{"compound": "trigonal Ru₂Ni", "space_group": "P3̄m1", "system": "(112̄0) surface plane, 5.3 Å thin film", "method": "DFT-PBE", "density of states within about 0.2 eV of the Fermi level [states/eV per atom]": 1.438}
{"compound": "InAlO3", "space_group": "R32", "system": "neutral O vacancy (2-fold site), 40-atom cell", "method": "PBEsol+D3", "calculated widest gap near the Fermi level [eV]": 1.350, "calculated gap between filled and empty levels [eV]": 1.350}
{"compound": "orthorhombic BaCu₃O₄", "space_group": "Cmmm", "method": "DFT (LDA)", "density of states within about 0.4 eV of the Fermi level [states/eV per atom]": 0.357}
{"compound": "cesium tin(IV) iodide double perovskite", "system": "(111) surface plane, 13.9 Å thin film", "method": "PBE0@PBE", "calculated band gap [eV]": 1.9}
{"compound": "TiTaAl4", "space_group": "Amm2", "system": "neutral Al vacancy (site 2 of 4), 36-atom cell", "method": "DFT-PBE", "density of states within about 0.4 eV of the Fermi level [states/eV per atom]": 0.454}
{"compound": "orthorhombic TiPtSi₂", "space_group": "Pmn2₁", "system": "(100) surface plane, 7.1 Å thin film", "method": "PET-OMAD-S (machine-learned potential)", "surface energy [J/m²]": 1.4}
{"compound": "alpha-cristobalite-like CO2", "space_group": "P41212", "system": "Sb substituting for C, 25% Sb", "method": "PBEsol+D3(BJ)", "net spin moment of the cell [μB]": 0.989, "largest spin moment on one atom [μB]": 0.222}
{"compound": "monoclinic ZrPt₃Si₄", "space_group": "Pm", "system": "neutral V_Zr, 32-atom simulation cell", "method": "DFT (r2SCAN)", "mean outward shift of the defect site's first shell of neighbours [Å]": -0.159, "largest shift of a host atom [Å]": 0.444}
{"compound": "hexagonal HfRe₂", "space_group": "P6₃/mmc", "system": "(101̄0) surface plane, 9.0 Å thin film", "method": "DFT-PBEsol", "mean distance to the nearest neighbour [Å]": 2.666, "distance between the film's outermost nuclei [Å]": 7.294, "shortest distance between two atoms [Å]": 2.496}
{"compound": "HgZn2SeTe2", "space_group": "Imm2", "system": "(100) surface, 8.6 Å film", "method": "DFT-PBE", "electron affinity [eV]": 3.9}
{"compound": "monoclinic Mg₂Mn₃O₈", "space_group": "C2/m", "method": "DFT (r2SCAN)", "net moment [μB per atom]": 0.7}
{"compound": "rhombohedral graphite (C)", "space_group": "R-3m", "system": "sheet, 1 layer", "method": "PET-OMAD-S (machine-learned potential)", "remark": "doubtful: it includes the strain energy of another functional's geometry", "cleavage energy [J/m²]": 0.0}
{"compound": "orthorhombic GaAlB₂N₄", "space_group": "Amm2", "system": "neutral V_N (next to 2 B), 32-atom simulation cell", "method": "DFT (r2SCAN)", "calculated widest gap near the Fermi level [eV]": 1.996, "calculated gap between filled and empty levels [eV]": 0.785}
{"compound": "tetragonal zinc sulfide", "space_group": "I4̄m2", "system": "neutral Hᵢ, 32-atom supercell at -1% (001) epitaxial strain", "method": "DFT-PBEsol", "net spin moment of the cell [μB]": 0.961, "largest spin moment on one atom [μB]": 0.192}
{"compound": "Ge9Si", "space_group": "Cm", "method": "HSEsol", "calculated widest gap near the Fermi level [eV]": 0.509, "calculated gap between filled and empty levels [eV]": 0.509}
{"compound": "monoclinic Sb₄SeTe₅", "space_group": "Cm", "system": "(010) surface plane, 8.5 Å thin film", "method": "PBE+D3(BJ)", "ionization potential [eV]": 4.6}
{"compound": "monoclinic CdBiS₂Br", "space_group": "C2/m", "system": "(100) surface plane, 6.6 Å thin film", "method": "MACE-MPA-0+D3(BJ) (machine-learned potential)", "surface energy [J/m²]": 0.6}
{"compound": "fcc cobalt", "method": "DFT-PBE", "volume [Å³ per atom]": 11, "expt.": "volume = 11.17 Å³/atom (diffraction)"}
{"compound": "NaTaO3", "space_group": "Cmcm", "system": "(100) surface, 10.8 Å film", "method": "DFT-PBE", "mean distance to the nearest neighbour [Å]": 1.978, "distance between the film's outermost nuclei [Å]": 9.778, "shortest distance between two atoms [Å]": 1.791}
{"compound": "orthorhombic HfZrAs₄", "space_group": "Pmn2₁", "method": "RPBE", "density of states within about 0.4 eV of the Fermi level [states/eV per atom]": 0.162}
{"compound": "otavite (CdCO3)", "space_group": "R-3c", "method": "DFT-PBE", "energy of formation [eV per atom]": -1.4, "expt.": "formation enthalpy = -750.6 kJ/mol, or -1.556 eV/atom (otavite, 298 K)"}
{"compound": "hexagonal MoSiC₂", "space_group": "P6₃mc", "system": "Nb_Mo, x_Nb = 12.5%", "method": "DFT (LDA)", "lattice constant a [Å]": 3.083, "lattice constant c [Å]": 11.01, "mean distance from the doped site to its 4 nearest neighbours [Å]": 2.079, "change in volume per atom [%]": 0.708}
{"compound": "cubic BST50", "space_group": "Fm3̄m", "method": "DFT (r2SCAN)", "mean electronic relative permittivity": 5.849, "long-wavelength refractive index (mean over directions)": 2.418, "birefringence (extraordinary less ordinary index)": 0.000, "expt.": "Ba0.5Sr0.5TiO3 (alloy, Pm-3m): electronic permittivity = 5.43 (298 K, square of refractive index, film deposited at 25% OMR, refractive index squared); Ba0.5Sr0.5TiO3 (alloy, cubic perovskite, Pm-3m): refractive index = 2.19 (at 850 nm, 298 K, average over 800-900 nm, polycrystalline PLD film on quartz, transmittance)"}
{"compound": "PtTe", "space_group": "R-3m", "system": "sheet, 1 layer", "method": "PBE+D3(BJ)", "density of states within about 0.2 eV of the Fermi level [states/eV per atom]": 0.588}
{"compound": "monoclinic Hf₃TiS₈", "space_group": "P2/m", "system": "two-dimensional crystal, 1-layer", "method": "hybrid DFT (HSE06)", "calculated smallest direct gap [eV]": 1.640}
{"compound": "ZrO2", "space_group": "P42/nmc", "system": "(101) surface, 8.8 Å film", "method": "HSE06@PBE", "calculated band gap [eV]": 5.7, "expt.": "bulk ZrO2 (tetragonal, P42/nmc): band gap = 5.8 eV"}
{"compound": "α-quartz SiO2", "space_group": "P3221", "system": "(0001) surface, 9.1 Å film", "method": "DFT (LDA)", "ionization potential [eV]": 8.6, "expt.": "SiO2 (amorphous): ionisation energy = 9.4 eV"}
{"compound": "In2GaAlSb4", "space_group": "Cm", "system": "(010) surface, 11.4 Å film", "method": "hybrid DFT (HSE06)", "ionization potential [eV]": 5.0}
{"compound": "orthorhombic WMoSe₄", "space_group": "Pmma", "system": "two-dimensional crystal, 4 ML", "method": "optB88-vdW", "electron affinity [eV]": 4.2}
{"compound": "orthorhombic hafnium titanate", "space_group": "Pmc2₁", "system": "neutral V_Hf, vs. pure elements, 24 atoms/cell", "method": "DFT (r2SCAN)", "remark": "doubtful", "defect formation energy [eV]": 15.7}
{"compound": "wolframite-type manganese tungstate", "system": "(001) surface plane, 5.0 Å thin film", "method": "DFT-PBE", "net moment [μB per atom]": 0.8}
{"compound": "monoclinic FeNiP₄", "space_group": "P2/m", "method": "DFT (LDA)", "net moment [μB per atom]": 0.1}